TeSO6 (R-3, #148) by HSE06 -> calculated smallest direct gap 3.132 eV
BeAg2GeS4 (I-4, #82), strained +3.38% in shear between [110] and [001] by r2SCAN -> calculated smallest direct gap 1.955 eV
OsPSb (Pmn21, #31), in the OsAsSb lattice by B1WC -> calculated smallest direct gap 1.675 eV
Ca2MgSe3 (P-3m1, #164) by MN12-SX -> calculated smallest direct gap 4.130 eV
Al2S3 (C2/m, #12), (001) plane strained biaxially by -3% by r²SCAN-L -> calculated smallest direct gap 2.663 eV [observed: unstrained Al2S3 (α, P61): band gap 4.1 eV (300 K)]
rhombohedral Sb2Te3 (R-3m, #166), strained +3.6% in shear between [1-100] and [11-20] by HSE06+D3(BJ) (remark: doubtful: the gap is so narrow that the bands may be crossed or inverted) -> calculated smallest direct gap 0.111 eV
BaTeO3 (P21/m, #11) by HLE16 -> calculated smallest direct gap 3.452 eV [observed: smallest direct gap 3.8 eV (powder, diffuse reflectance)]
CsLuSSe (R3m, #160) by HSE06 -> calculated smallest direct gap 3.342 eV
FrInTe2 (P63/mmc, #194) by PBEsol -> calculated smallest direct gap 0.585 eV
Ca4Ag3AuP4 (Imm2, #44) by HSE06 -> calculated smallest direct gap 0.413 eV
Sc2O3 (C2/m) by HSE06 -> calculated smallest direct gap 5.739 eV [observed: Sc2O3 (Ia-3): band gap 6.0 eV (approximate)]
Cu2HgSiS4 (Pc, #7), strained +4.5% in shear between [001] and [010] by HSE06 -> calculated smallest direct gap 1.937 eV, energy relative to the unstrained cell 3.356 meV/atom, shear stress 1.217 GPa
ordered Mg0.75Zn0.25O (P-6m2, #187), under 1.5 GPa pressure by r2SCAN -> calculated smallest direct gap 3.349 eV
In2AlP2As (P3m1, #156), (0001) plane strained biaxially by -0.5% by LDA+SOC -> calculated smallest direct gap 0.770 eV
ordered In0.2Ga0.2Al0.6N (Imm2, #44) by HSE06 -> calculated smallest direct gap 2.958 eV
ordered MgSe0.25Te0.75 (I-42m, #121), (001) plane strained biaxially by -0.8% by r2SCAN -> calculated smallest direct gap 2.891 eV
ordered AlP0.4As0.6 (I-4m2, #119), in the Ga5P2As3 lattice by r2SCAN -> calculated smallest direct gap 1.870 eV
ordered GaAs0.5Sb0.5 (P3m1, #156) by HSE06 -> calculated smallest direct gap 0.175 eV [observed: GaAs0.5Sb0.5 (alloy, F-43m): band gap 0.81 eV]
RbScO2 (P63/mmc, #194), +2% uniaxial strain parallel to [1-100] by AM05 -> calculated smallest direct gap 3.807 eV
MoSTe (R3m, #160), (0001) in-plane biaxial strain of +2%, no out-of-plane cell relaxation by r²SCAN+D3(BJ) -> calculated smallest direct gap 1.323 eV
NaF2H (P63/mmc, #194) by QSGW -> calculated smallest direct gap 13.76 eV
LaMoN3 (Pmc21, #26), uniaxially strained by +1.6% along [010], zero transverse strain by HSE06 -> calculated smallest direct gap 2.314 eV
ScNbO4 (C2/m, #12), (001) plane strained biaxially by +0.8% by DSH -> calculated smallest direct gap 6.730 eV [observed: ScNbO4 (P2/c): optical gap 4.8 eV (from a fit with excitons, not a Tauc plot, at room temperature, by diffuse reflectance, on a powder)]
BaTiF6 (Cmme, #67), in the BaZrF6 lattice by N12-SX -> calculated smallest direct gap 5.957 eV
ordered In0.6Al0.4As0.4P0.6 (Imm2, #44) by LDA -> calculated smallest direct gap 0.767 eV
Mg3ZnSe4 (P-43m) by LDA -> calculated smallest direct gap 1.941 eV
CsNaLiTaS4 (I-4) by SCAN0 -> calculated smallest direct gap 4.569 eV
GeSc2Se4 (R3m, #160) by rVV10 (remark: doubtful: the gap is so narrow that the bands may be crossed or inverted) -> calculated smallest direct gap 0.660 eV
ScLu2AlO6 (C2/m) by PBEsol -> calculated smallest direct gap 3.813 eV
Li2Ba2ZrS5 (C2/m, #12), (001) plane strained biaxially by +0.5% by evGW0@r²SCAN -> calculated smallest direct gap 2.816 eV
BaAl2O4 (Ama2, #40), (001) plane strained biaxially by +2% by PBEsol -> calculated smallest direct gap 3.898 eV [observed: BaAl2O4 (P63): optical gap 6.5 eV (roughly, at 10 K, by ultraviolet excitation spectroscopy, on a powder)]
B2NP (Pmn21, #31) by GFN1-xTB (tight binding) -> calculated smallest direct gap 2.122 eV